Calculated properties

KBe2BO3F2 (R32) was studied in PBEsol, where its volume equals 11.8 Å³/atom. Experiment gives it a volume of 11.78 Å³/atom (diffraction).